[LDA] Cs1 K1 Mg1 Se2 (space group I-4m2, No. 119): E_form = -1.12 eV atom⁻¹
[r²SCAN] LaInO3 (space group P63/mmc): calculated energy band gap = 2.70 eV
[AM05] Ge1 Hf4 Si3 (space group Pm, No. 6): mean atomic volume = 16.9 Å³ per atom
[r²SCAN] Al1 Co2 Ni1 (space group P4/mmm, No. 123): mean atomic volume = 11.3 Å³ per atom
[HISS] FeRh3Al2 (space group P4/mmm), +3% uniaxial strain along [100]: calculated energy band gap = 0.00 eV
[SG4] C1 Sn1 Ti3 (space group Pm-3m, No. 221): K_0 = 162 GPa
[MS-PBEl] Cs2 H6 Na1 Sc1 (space group Fm-3m, No. 225): E_form = -0.32 eV atom⁻¹
[GGA-PBEsol] Al1 F5 Sn1 (space group Immm, No. 71): mean atomic volume = 14.9 Å³ per atom
[r²SCAN] F6 Mn1 Mo1 (space group R-3, No. 148): E_form = -2.78 eV atom⁻¹
[HISS] chalcopyrite CdSiAs2: calculated energy band gap = 1.97 eV; vs experimental value: band gap 1.55 eV (chalcopyrite, at Γ)
[GGA-PBEsol] As1 Cl6 K2 Tl1 (space group R3, No. 146), +1.6% biaxial strain in the (11-20) plane: mean atomic volume = 31.0 Å³ per atom
[HSE06] Eu2Bi3 (space group Immm): magnetic moment per atom = 2.80 μB/atom
[GGA-PBEsol] Hf2 In1 N1 (space group R3m, No. 160): E_form = -1.12 eV atom⁻¹
[r²SCAN] WC-type MoP, -1% biaxial strain in the (11-20) plane (remark: without LO-TO splitting): highest phonon wavenumber at q = 0 (without LO–TO splitting) = 419 cm-1; vs experimental value: unstrained MoP (P-6m2): highest zone-centre phonon 409 cm⁻¹ (single crystal, Raman at room temperature)
[PET-OMat-S (machine-learned potential)] Na2Mg2SbP (space group P4/nmm), 2 + 2 superlattice: E_form = -0.55 eV atom⁻¹
[LDA] LaYO4 (space group P1), +3% biaxial strain in the (010) plane: calculated E_g^dir = 2.611 eV
[AM05] Hf1 N2 Zn1 (space group R-3m, No. 166) (remark: doubtful): average electron effective mass = 0.48 m_e
[PET-OMat-S (machine-learned potential)] LaAg2Ga2 (space group I4/mmm): E_form = -0.42 eV atom⁻¹
[LDA] AuPS2 (space group Cm) (remark: doubtful: it includes the strain energy of another functional's geometry): E_form = -0.16 eV atom⁻¹
[SevenNet-l3i5 (machine-learned potential)] Mg1 Rh2 W1 (space group Cmmm, No. 65) (remark: doubtful: it relaxed to a cell whose proportions differ from the given one's by over 8%): mean atomic volume = 15.6 Å³ per atom
[r²SCAN] Bi2 Ca8 N2 Se1 Te1 (space group Amm2, No. 38): calculated E_g^dir = 1.424 eV
[vdW-DF-cx] Li2MgZn (space group Fm-3m): K_0 = 41 GPa
[LDA+SOC] Cl4 Hf1 (space group I41/amd, No. 141): calculated energy band gap = 2.75 eV
[GGA-PBEsol] Hf3 P4 (space group R-3m, No. 166): E_form = -0.96 eV atom⁻¹
[PET-OMat-S (machine-learned potential)] chalcopyrite CuAlTe2: mean atomic volume = 28.0 Å³ per atom
[PBEsol0] Ge3 Pb1 Si3 Sn1 (space group Pm, No. 6), -0.8% biaxial strain in the (001) plane: E_strain = 2.164 meV atom⁻¹, avg. in-plane stress (+ = tension) = -1.804 GPa
[GGA-PBEsol] Lu3 Mg1 O1 (space group Pmmm, No. 47), on the lattice of MgSc3O: λ = 0.412, electronic mean free path at T = 300 K = 5.165 nm
[TPSS] Nb1 Ta2 V3 (space group R-3m, No. 166) (remark: doubtful: it includes the strain energy of another functional's geometry): E_form = -0.02 eV atom⁻¹
[r²SCAN] monoclinic HfO2, at 6 GPa (remark: without LO-TO splitting): highest phonon wavenumber at q = 0 (without LO–TO splitting) = 794 cm-1; vs experimental value: HfO2 (P21/c) at ambient pressure: highest zone-centre phonon 773 cm⁻¹ (Raman scattering)
[rev-vdW-DF2] Cd1 Mg1 S3 Zn1 (space group Imm2, No. 44): directionally averaged hole effective mass (harmonic mean) = 0.473 m_e
[MACE-MPA-0+D3(BJ) (machine-learned potential)] MgGeO3 ilmenite, -1.5% biaxial strain in the (10-10) plane: minimum optical phonon frequency ω_min at the Γ point (imaginary modes negative) = 193.3 cm-1
[r²SCAN] KBaGaO3 (space group C2/m): average electron effective mass = 0.55 m_e